| Compound | Space group | System | experiment | Method | Remark | Result |
|---|---|---|---|---|---|---|
| YHf₂N₃ | P-3m1, #164 | (0001) surface | - | DFT-r2SCAN | - | surface energy 2.24 J/m2 |
| Ba₄PtSe₃ | I4/mmm, #139 | - | - | r2SCAN+rVV10 | - | bulk modulus 41 GPa |
| Zr₂GaSi₃ | Amm2, #38 | (113) surface | - | DFT-r2SCAN | - | surface energy 1.65 J/m2 |
| Lu8Zr7N6 | P-31m | - | - | DFT-r2SCAN | - | density 9.15 g/cm³; energy above competing phases 59 meV/atom; cohesive energy 6.04 eV/atom; states at Fermi level 0.37 per eV per atom |
| marcasite-type cobalt diselenide | - | - | CoSe2 (Pa-3): volume = 16.76 Å³/atom (diffraction) | r2SCAN+rVV10 | - | volume 17.2 Å³/atom |
| Y3Bi2O | P4/nmm | (111) surface | - | DFT-r2SCAN | - | work function 3.41 eV |
| Al₂Si₂O₇ | P-31m, #162 | (11-20) surface | - | DFT-r2SCAN | - | surface energy 1.65 J/m2 |
| Sr₂PbBi₂Si₃O₁₂ | P2₁/m, #11 | - | - | DFT-r2SCAN | - | formation energy -2.56 eV/atom |
| LiCaAlN₂ | P2₁/c, #14 | (104) surface | - | DFT-r2SCAN | - | ionization energy 3.40 eV |
| KLa₂AsSe₂ | P-3m1, #164 | (0001) surface | - | r2SCAN+rVV10 | - | surface energy 0.56 J/m2 |
| Ge2TeSe | R3m | - | - | DFT-r2SCAN | - | density 5.33 g/cm³; energy above competing phases 16 meV/atom; cohesive energy 3.27 eV/atom |
| NaLi₄CuAs₂ | R3m, #160 | - | - | DFT-r2SCAN | - | net magnetic moment 0.00 μB/atom |
| Nb₂CTeSe | P3m1, #156 | - | - | a learned potential, on a structure that the potential relaxed and DFT didn't | - | volume by a learned potential, on a structure that it relaxed and DFT didn't 18.15 Å³ per atom; formation energy by a learned potential, on a structure that it relaxed and DFT didn't -0.774 eV per atom; energy above rivals by a learned potential, on a structure that it relaxed and DFT didn't -1 meV per atom |
| Y₅Ni₁₀Al₂ | Imm2, #44 | (130) surface, NM calculation | - | DFT-r2SCAN | - | surface energy 1.55 J/m2 |
| Mg2CdF6 | Pbcn | - | - | r2SCAN+rVV10 | - | net magnetic moment 0.00 μB/atom |
| hafnon (hafnium silicate) | - | - | formation enthalpy = -2050 kJ/mol, or -3.542 eV/atom (powder, 298 K, drop solution calorimetry) | the RPA on formation and cohesion (on r2SCAN's orbitals) | - | formation energy by the RPA -3.45 eV per atom; cohesive energy by the RPA 6.89 eV per atom |
| BaAl2HfO6 | C2 | - | - | DFT-HSE06 | - | calculated band gap 6.18 eV |
| Co9Ga8Sb2 | P4/mmm | - | - | DFT-r2SCAN | - | formation energy -0.11 eV/atom |
| Ca₃Pt₄Ge₁₃ | Pm-3n, #223 | (211) surface | - | DFT-r2SCAN | perhaps lowered by a distortion | surface energy 0.76 J/m2 |
| KY₂AgO₄ | P-3m1, #164 | - | - | r2SCAN, without spin-orbit coupling, over all directions | - | mean electron effective mass 1.27 m_e |
| KBe2(BO3)F2 | R32 | (0001) surface | - | DFT-r2SCAN | - | ionization energy 6.28 eV |
| Ti₁₄C₁₃Bi | R3m, #160 | - | - | DFT-PBEsol | - | formation energy -0.85 eV/atom |
| ZrCoZn₂ | I4/mmm, #139 | - | - | DFT-r2SCAN | - | formation energy -0.14 eV/atom |
| B37N35 | Pm | - | - | r2SCANh | - | volume 9.4 Å³/atom |
| Zr₃Te | I-4, #82 | - | - | DFT-r2SCAN | - | share of the equilibrium shape on {001} 2 % |
| pyrochlore calcium pyrotantalate | - | - | volume = 12.67 Å³/atom (diffraction) | r2SCAN+rVV10 | - | volume 12.8 Å³/atom |
| Mg₂Ni₃Ge | R-3m, #166 | - | - | DFT-r2SCAN | - | density 6.12 g/cm³; energy above competing phases -56 meV/atom; cohesive energy 3.90 eV/atom; states at Fermi level 0.38 per eV per atom |
| Ag3SbS3 | P212121 | - | Ag3SbS3 (R3c): band gap = 1.9 eV (approximate) | DFT-HSE06 | - | calculated band gap 2.13 eV |
| ThNiGe | P6₃/mmc, #194 | - | - | DFT-r2SCAN | - | density 10.04 g/cm³; energy above competing phases -57 meV/atom; cohesive energy 5.63 eV/atom; states at Fermi level 0.41 per eV per atom |
| CaBeO₂ | Cmcm, #63 | - | - | DFT-r2SCAN | - | formation energy -3.01 eV/atom |
| strontium indium sulfide | Cccm, #66 | - | SrIn2S4 (Fddd): volume = 25.66 Å³/atom (diffraction) | r2SCAN+rVV10 | - | volume 25.6 Å³/atom |
| RbY₂Sc₂Hf₂B₁₀O₂ | P-6m2, #187 | - | - | DFT-r2SCAN | - | density 6.42 g/cm³; cohesive energy 6.40 eV/atom; states at Fermi level 0.187 per eV per atom |